Simulation summary

r2SCAN meta-GGA run on TaPt₂Si₃ [Pmc2₁], (010) face, 9.3 Å thick finished: E_vac − E_F = 4.15 eV
optB88-vdW run on W₄Sn₂TeS₇Se₄ [P1], dopants far apart (remark: doubtful: it includes the strain energy of another functional's geometry) finished: pair interaction energy (negative = attractive) = 0.215 eV
TPSSh run on SnGeSi10 [Pmm2] finished: computed largest eigenvalue gap in the neighborhood of the Fermi level = 0.776 eV, computed HOMO-LUMO gap = 0.776 eV
DFT (PBEsol) run on Y₂RuIn₃ [P6₃/mmc], neutral interstitial ruthenium (Ruᵢ), 36-atom supercell, elemental reference states finished: E_form = 2.16 eV
DFT (PBEsol) run on Cu2ZnGaTe4 [I-42m], neutral Cu-on-Zn antisite, 32-atom cell finished: electronic density of states near the Fermi level (within about 0.4 eV) = 0.450 states/eV per atom
N12-SX run on Hf₂TiVO₈ [Pmmm] (remark: doubtful) finished: computed largest eigenvalue gap in the neighborhood of the Fermi level = 2.538 eV
optB86b-vdW run on AsP3 [R3m], neutral P vacancy (site 3 of 3), 64-atom cell finished: electronic density of states near the Fermi level (within about 0.4 eV) = 0.162 states/eV per atom
r2SCAN meta-GGA run on Nb₂WMo₈ [C2/m], (001) face, 13.6 Å thick finished: E_vac − E_F = 3.64 eV
r2SCAN meta-GGA run on Al2Nb2C3 [C2/m] finished: Debye temperature derived from elastic moduli = 565.7 K
r2SCAN meta-GGA run on MgVCo₂ [P4/mmm], (110) face, 4.0 Å thick (remark: doubtful) finished: mean NN distance = 2.390 angstrom, slab thickness d between the centres of the outermost atoms = 2.501 angstrom, minimum nearest-neighbour distance = 2.289 angstrom
vdW-DF-cx run on Rb₂FeSe₂O₆ [R-3m], neutral interstitial oxygen (Oᵢ), 44-atom supercell, elemental reference states (remark: doubtful: it includes the strain energy of another functional's geometry) finished: E_form = -0.92 eV
HSE06 hybrid DFT run on CaF₂ [P-62m], neutral fluorine vacancy defect (Vac_F) (4-fold site), calculated in a cell of 54 atoms finished: computed largest eigenvalue gap in the neighborhood of the Fermi level = 6.897 eV, computed HOMO-LUMO gap = 2.023 eV, M_tot per cell = 1 μ_B, largest local magnetic moment (spin contribution) = 0.050 μ_B [measured: undoped CaF2 (Fm-3m): optical gap 11.11 eV (single crystal, synchrotron normal-incidence reflectance)]